1. cubic silicon diarsenide: r2SCAN+rVV10 volume 18 Å³/atom; vs experiment: volume = 18.21 Å³/atom (diffraction)
2. lithium copper manganese nitride LiCuMn2N2 (Pm, monoclinic): DFT (r2SCAN) volume 11 Å³/atom
3. barium gold iodide Ba2AuI5 (C2/m, monoclinic): hybrid DFT (HSE06) calculated least direct gap 4.19 eV, density 4.53 g/cm³
4. chalcopyrite LiInTe2 (I-42d): DFT (r2SCAN) volume 33 Å³/atom
5. hafnium osmium germanide HfOsGe (Ima2, orthorhombic): DFT (r2SCAN) energy of formation -0.7 eV/atom
6. K3ZnP2H (Cm, monoclinic), start: HSE06: GW (G0W0@HSE06) calculated band gap 3.0 eV
7. Ti4SiB (P4/nbm, tetragonal): DFT (r2SCAN) energy of formation -0.6 eV/atom
8. thallium aluminum fluoride TlAlF6 (P-31c, trigonal): PBE0 calculated band gap 6.1 eV
9. manganese iron arsenide MnFe3As2 (P4mm, tetragonal): DFT (r2SCAN) lead of parallel spins with both orders on one structure -52.4 meV per magnetic atom, change of the lead of parallel spins for each 1% more volume -1.10 meV per magnetic atom, excess volume of parallel spins over the opposed order -0.80 %, size of the moments with parallel spins over that in the opposed order 0.99
10. Sr3CoO4 (C2/c): the learned potential PET-OMATPES (at r2SCAN+U's structures) height by a learned potential above the mixture, or above the other try 7 meV per atom, pressure by a learned potential at DFT's cell -1 GPa
11. K2NaYF6 (Fm-3m): DFT-PBE shear modulus 17.9 GPa, Young's modulus 46 GPa
12. strontium cobalt oxide Sr3Co3O8 (P-3, trigonal): DFT (r2SCAN) energy of formation -2.0 eV/atom